triclinic Pb₄Sn₃S₂Te₅ [P1], Li(Sn) center (next to 3 S and 3 Te), on 1 of 6 sublattice sites; BLYP (remark: doubtful: it includes the strain energy of another functional's geometry); substitution energy -0.97 eV
Ta2VRu5 [Pbam], (100) surface, 5.3 Å film; BEEF-vdW (remark: doubtful: it includes the strain energy of another functional's geometry); surface energy per unit area 2.92 J/m²
monoclinic aluminum niobate, Ta(Nb) center, on 1 of 6 sublattice sites; PET-OMat-S (machine-learned potential); substitution energy -1.07 eV
BiSb3SeTe5, neutral Sb vacancy (site 3 of 3) in a sheet, 20-atom cell, from the pure elements; r2SCAN (remark: doubtful: it includes the strain energy of another functional's geometry); formation energy E_f 1.67 eV
hexagonal molybdenum disilicide, Ti(Si) center, on 1 of 18 sublattice sites; r2SCAN; substitution energy 0.37 eV
orthorhombic Pd₂B [Pnnm], Mo(Pd) center, on 1 of 16 sublattice sites; r2SCAN+SOC (remark: doubtful: it includes the strain energy of another functional's geometry); substitution energy 1.67 eV
rhombohedral Ta₃Fe₈Sn [R3m]; mBEEF; net spin moment 1.08 Bohr magnetons per atom
tetragonal LaAg₂Sn₂ [I4/mmm]; LDA; theoretical band gap Eg 0.00 eV
Ba2SrPd4Sn3 [P-4m2], neutral Pd-on-Sn antisite (4-fold site), 30-atom cell; HSE06; density of electronic states g(E) within roughly 0.4 eV on either side of the Fermi level 0.446 states/eV per atom
tetragonal HfTaNb(100) surface [I4mm], film thickness 8.4 Å; rVV10; density of electronic states g(E) within roughly 0.2 eV on either side of the Fermi level 1.321 states/eV per atom
TaGeTe₄, Bi(Ge) center in a sheet, on 1 of 6 sublattice sites; HSE06 (remark: doubtful: the cells may differ in a second way, such as a distortion that only some of them made, so their differences needn't come from the stated change); work function φ 4.67 eV
MoOCl4 [I4], F substituting for O, 1 in 4; r2SCAN+D3(BJ); cell length a 8.403 Å; length of lattice vector c 3.919 Å; avg. dopant–NN distance 2.057 Å; atomic volume change ΔΩ/Ω0 -1.185 %
antiperovskite Ca₃SnO; HSE06; mean atomic volume 22.6 Å³ per atom [lab value: volume 22.59 Å³/atom (diffraction)]
tetragonal Ta₂W₃(101) surface [P4/mmm], film thickness 12.5 Å; r2SCAN; density of electronic states g(E) within roughly 0.2 eV on either side of the Fermi level 0.737 states/eV per atom
tetragonal Rh₄Ni₅(100) surface [I4/mmm], film thickness 3.9 Å; HSE06 (remark: doubtful: it includes the strain energy of another functional's geometry); surface energy per unit area 1.94 J/m²
rhombohedral calcium stannate [R3̄]; r2SCAN; theoretical direct gap Eg,dir 4.101 eV